Crystal; Space group; Case; Theory; Remark; Top optical phonon [cm-1]; observed
tetragonal Sr2HfPbO6; P4/mmm, No. 123; -; PBE; without LO-TO splitting; 731; -
monoclinic PtPdRu2Si4; Pm, No. 6; -; MACE-MPA-0 (machine-learned potential); without LO-TO splitting; 375; -
monoclinic ordered Cd0.5Hg0.5Cl2; C2/m, No. 12; -; PET-OMAD-S+D3(BJ) (machine-learned potential); without LO-TO splitting; 230; -
double perovskite Ba2YNbO6; -; -; PET-OMAD-S (machine-learned potential); without LO-TO splitting; 788; highest zone-centre phonon 806 cm⁻¹ (powder, Raman)
Sn2Cd3Se4Te; I4mm; -; PET-MAD-S 1.6 (machine-learned potential); without LO-TO splitting; 166; -
rhombohedral K4AsF; R-3m, No. 166; -; PET-MAD-S 1.6 (machine-learned potential); without LO-TO splitting; 349; -
cubic perovskite CsCaCl3; -; under biaxial strain of +1.5% in the (110) plane; r2SCAN+rVV10; without LO-TO splitting; 280; -
orthorhombic KCNTe; Pbcm, No. 57; -; PET-OMAD-S (machine-learned potential); without LO-TO splitting; 2047; -
tetragonal ordered Ba0.5Sr0.5F2; P4/mmm, No. 123; under biaxial strain of -1% in the (100) plane; PBE; without LO-TO splitting; 331; -
Ge; P43212; +2.4% uniaxial strain along [110]; GFN1-xTB (tight binding); without LO-TO splitting; 209; Ge (Fd-3m): highest zone-centre phonon 300 cm⁻¹ (at room temperature, by Raman spectroscopy, on intrinsic Ge)
orthorhombic Au2SiP2; Cmcm, No. 63; -; MACE-MPA-0 (machine-learned potential); without LO-TO splitting; 485; -
LiMg6InO8; P4/mmm; -; PBE; without LO-TO splitting; 643; -
orthorhombic BaSrHfSnO6; Pmmm, No. 47; -; r²SCAN; without LO-TO splitting; 795; -
B2 AuZn; Pm-3m; -1% biaxial strain in the (001) plane; PET-MAD-S 1.6 (machine-learned potential); without LO-TO splitting; 136; -
niccolite (NiAs); -; -; PBE; without LO-TO splitting; 289; -
rhombohedral GaBN2; R3m, No. 160; at a pressure of 20 GPa; r²SCAN; without LO-TO splitting; 1143; -